We ran DFT-r2SCAN on Mn₂InGe (space group I4mm, #107) and found that its density is 6.885 g/cm^3, its mean NN distance is 2.651 Å, its unit-cell edge length a is 3.075 Å, its lattice parameter c is 15.16 Å and its In-site bond length averaged over the 10 nearest neighbours is 2.989 Å.
When Mg₂Pb₂PAs₃ (space group C2, #5) is calculated with DFT-r2SCAN, the density is 5.234 g/cm^3, the mean NN distance is 2.596 Å, the unit-cell edge length a is 13.63 Å, the b-axis lattice constant is 6.135 Å, the lattice parameter c is 6.084 Å and the lattice parameter β (conventional cell) is 116.3 °.
We ran DFT-r2SCAN on Sc₆PtAuIn₄ (space group I4/mmm, #139) and found that its density is 7.323 g/cm^3, its mean NN distance is 2.984 Å and its Pt-site bond length averaged over the 8 nearest neighbours is 2.869 Å.
When MgScYAl (space group F-43m, #216) is calculated with DFT-PBEsol, the density is 3.464 g/cm^3, the mean NN distance is 3.066 Å, the unit-cell edge length a is 7.081 Å and the Sc-site bond length averaged over the 8 nearest neighbours is 3.066 Å.
When VRuPt₂ (space group P4/mmm, #123) is calculated with DFT-r2SCAN (remark: doubtful), the density is 15.82 g/cm^3, the mean NN distance is 2.684 Å, the unit-cell edge length a is 3.795 Å, the lattice parameter c is 3.952 Å and the Ru-site bond length averaged over the 12 nearest neighbours is 2.721 Å.
We ran DFT-r2SCAN on SrCa₃Ag₈ (space group Cm, #8) and found that its density is 6.264 g/cm^3, its mean NN distance is 2.908 Å, its unit-cell edge length a is 9.440 Å, its b-axis lattice constant is 7.379 Å, its lattice parameter c is 9.406 Å and its lattice parameter β (conventional cell) is 120.0 °.
When Li₂SnGeS₄ (space group I-42m, #121) is calculated with DFT-PBEsol, the density is 3.511 g/cm^3, the mean NN distance is 2.371 Å, the unit-cell edge length a is 6.480 Å, the lattice parameter c is 7.512 Å and the Sn-site bond length averaged over the 8 nearest neighbours is 3.061 Å.
We ran DFT-PBEsol on Rb2LuGaBr5Cl (space group P1) and found that its density is 4.153 g/cm^3, its mean NN distance is 2.835 Å, its unit-cell edge length a is 7.552 Å, its b-axis lattice constant is 7.697 Å, its lattice parameter c is 7.970 Å and its average distance between Br and its 2 nearest neighbours is 2.868 Å.
We ran DFT-r2SCAN on RbBaSrO₆Br (space group R3m, #160) and found that its density is 4.706 g/cm^3, its mean NN distance is 2.059 Å, its unit-cell edge length a is 5.903 Å and its lattice parameter c is 17.06 Å.
We ran DFT-r2SCAN on vacancy-ordered double perovskite cesium titanium(IV) bromide and found that its density is 4.155 g/cm^3, its mean NN distance is 2.814 Å, its unit-cell edge length a is 10.82 Å and its Ti-site bond length averaged over the 6 nearest neighbours is 2.524 Å. Experimentally, Cs2TiBr6 (Fm-3m) has a = 10.66 Å (K2PtCl6 type, X-ray powder diffraction).
When In₆P₅Sb (space group C222, #21) is calculated with DFT-r2SCAN, the density is 4.918 g/cm^3, the mean NN distance is 2.584 Å, the unit-cell edge length a is 6.017 Å, the b-axis lattice constant is 18.01 Å, the lattice parameter c is 6.016 Å and the Sb-site bond length averaged over the 4 nearest neighbours is 2.760 Å.
When MgCu₃S₂Te₂ (space group R3m, #160) is calculated with DFT-r2SCAN, the density is 5.013 g/cm^3, the mean NN distance is 2.368 Å, the unit-cell edge length a is 3.927 Å, the lattice parameter c is 39.76 Å and the Cu-site bond length averaged over the 4 nearest neighbours is 2.448 Å.
When MoWTi₂Si₂Ge₆ (space group C2, #5) is calculated with DFT-r2SCAN, the density is 7.981 g/cm^3, the mean NN distance is 2.557 Å, the unit-cell edge length a is 8.645 Å, the b-axis lattice constant is 8.633 Å, the lattice parameter c is 4.837 Å and the lattice parameter β (conventional cell) is 90.05 °.
We ran DFT-r2SCAN on Pd₇Sb (space group Fm-3m, #225) and found that its density is 11.59 g/cm^3, its mean NN distance is 2.800 Å, its unit-cell edge length a is 7.919 Å and its Sb-site bond length averaged over the 12 nearest neighbours is 2.800 Å.
When Zr3S5Se (space group Cm) is calculated with r2SCAN+D3(BJ), the density is 4.071 g/cm^3, the mean NN distance is 2.566 Å, the unit-cell edge length a is 13.45 Å, the b-axis lattice constant is 3.690 Å, the lattice parameter c is 8.711 Å and the lattice parameter β (conventional cell) is 104.4 °.
When Ca₃PbTe₂Br₄ (space group Pm, #6) is calculated with r2SCAN+rVV10, the density is 4.532 g/cm^3, the mean NN distance is 2.963 Å, the unit-cell edge length a is 7.656 Å, the b-axis lattice constant is 4.397 Å, the lattice parameter c is 10.15 Å and the lattice parameter β (conventional cell) is 104.7 °.
When Be₂PN₃ (space group Cmc2₁, #36) is calculated with DFT-r2SCAN, the density is 3.225 g/cm^3, the mean NN distance is 1.658 Å, the unit-cell edge length a is 8.432 Å, the b-axis lattice constant is 4.873 Å, the lattice parameter c is 4.561 Å and the Be-site bond length averaged over the 4 nearest neighbours is 1.757 Å. In the lab, it shows a = 8.461, b = 4.878, c = 4.569 Å (powder X-ray diffraction, on the paper's own axes).
We ran DFT-r2SCAN on Nb₂CrFe (space group Fm-3m, #225) and found that its density is 8.508 g/cm^3, its mean NN distance is 2.650 Å, its unit-cell edge length a is 6.120 Å and its Nb-site bond length averaged over the 8 nearest neighbours is 2.650 Å.
When CdIn2GeO6 (space group R-3) is calculated with DFT-r2SCAN, the density is 6.969 g/cm^3, the mean NN distance is 1.987 Å, the unit-cell edge length a is 5.530 Å, the lattice parameter c is 13.79 Å and the Ge-site bond length averaged over the 6 nearest neighbours is 1.910 Å.
We ran DFT-r2SCAN on Ti₂Ge (space group I4/mmm, #139) and found that its density is 5.766 g/cm^3, its mean NN distance is 2.621 Å, its unit-cell edge length a is 3.676 Å, its lattice parameter c is 14.35 Å and its shortest interatomic distance involving Ti is 2.600 Å.
We ran r2SCAN+D3(BJ) on MoOBr4 (space group P1) and found that its density is 4.557 g/cm^3, its mean NN distance is 2.207 Å and its mean nearest-neighbour (NN) separation for bromine is 2.460 Å.
When CaMgSe2 (space group C2/m) is calculated with DFT-r2SCAN, the density is 3.296 g/cm^3, the mean NN distance is 2.680 Å, the unit-cell edge length a is 14.15 Å, the b-axis lattice constant is 4.665 Å, the lattice parameter c is 8.405 Å and the lattice parameter β (conventional cell) is 126.2 °.
We ran DFT-PBEsol on Ba₂Ni₃Ga (space group Pmm2, #25) and found that its density is 6.425 g/cm^3, its mean NN distance is 2.633 Å, its unit-cell edge length a is 4.052 Å, its b-axis lattice constant is 4.652 Å, its lattice parameter c is 7.137 Å and its Ni-site bond length averaged over the 3 nearest neighbours is 2.346 Å.
We ran DFT-r2SCAN on ZnAl₂HfO₆ (space group R3, #146) and found that its density is 6.739 g/cm^3, its mean NN distance is 1.906 Å, its unit-cell edge length a is 5.041 Å, its lattice parameter c is 13.23 Å and its Hf-site bond length averaged over the 6 nearest neighbours is 2.099 Å.
When CaYIr₄ (space group F-43m, #216) (+2% (001) biaxial strain) is calculated with DFT-PBEsol, the density is 13.95 g/cm^3, the mean NN distance is 2.782 Å, the distance from calcium to the closest atom in its first coordination shell is 3.058 Å, the largest Ca–ligand distance in the first coordination shell is 3.263 Å and the ε_⊥ (normal to the (001) plane) is -2.145 %.
When MoVB₄ (space group P6/mmm, #191) is calculated with DFT-r2SCAN, the density is 6.390 g/cm^3, the mean NN distance is 1.944 Å, the unit-cell edge length a is 3.022 Å, the lattice parameter c is 6.248 Å and the Mo-site bond length averaged over the 12 nearest neighbours is 2.394 Å.
We ran DFT-r2SCAN on Mg₃PbSe₄ (space group I-42m, #121) and found that its density is 4.231 g/cm^3, its mean NN distance is 2.626 Å, its unit-cell edge length a is 6.208 Å, its lattice parameter c is 12.14 Å and its Pb-site bond length averaged over the 4 nearest neighbours is 2.940 Å.
We ran DFT-r2SCAN on Li₂O (lithia) (space group Fm-3m, #225) (ε_[001] = +1.5%, uniaxial) and found that its density is 2.050 g/cm^3, its mean NN distance is 1.988 Å, its distance from lithium to the closest atom in its first coordination shell is 1.988 Å, its largest Li–ligand distance in the first coordination shell is 1.988 Å and its average lateral strain is -0.122 %. In experiments on unstrained Li2O (Fm-3m), the density is 2013 kg/m³ (298 K).
When Ga2GeTe (space group I-42d) is calculated with DFT-r2SCAN, the density is 5.317 g/cm^3, the mean NN distance is 2.515 Å, the unit-cell edge length a is 5.962 Å, the lattice parameter c is 11.94 Å and the Te-site bond length averaged over the 4 nearest neighbours is 2.745 Å.
We ran DFT-PBEsol on Mg₂ZnIn₂Se₆ (space group P1, #1) and found that its density is 4.632 g/cm^3, its mean NN distance is 2.505 Å, its unit-cell edge length a is 7.119 Å, its b-axis lattice constant is 7.126 Å, its lattice parameter c is 7.808 Å and its average distance between Zn and its 4 nearest neighbours is 2.458 Å.
We ran DFT-r2SCAN on Cu₂TlAlSe₄ (space group I-42m, #121) and found that its density is 5.937 g/cm^3, its mean NN distance is 2.451 Å, its unit-cell edge length a is 5.779 Å, its lattice parameter c is 11.29 Å and its Tl-site bond length averaged over the 4 nearest neighbours is 2.715 Å.
We ran DFT-r2SCAN on Mg₂Si₂As₃P (space group C2, #5) and found that its density is 3.299 g/cm^3, its mean NN distance is 2.368 Å, its unit-cell edge length a is 12.02 Å, its b-axis lattice constant is 5.881 Å, its lattice parameter c is 5.842 Å and its lattice parameter β (conventional cell) is 118.5 °.